Computed values

anticotunnite magnesium silicide, pressurized to 12 GPa / r2SCAN meta-GGA / cell volume per atom 16.8 A^3/atom; vs measured: Mg2Si (Fm-3m) at ambient pressure: volume 21.22 Å³/atom (diffraction)
Ti3TaCo4Al4 (Pmm2), ε_biax = +1% in the (001) plane / PET-OMat-S (machine-learned potential) / cell volume per atom 14.0 A^3/atom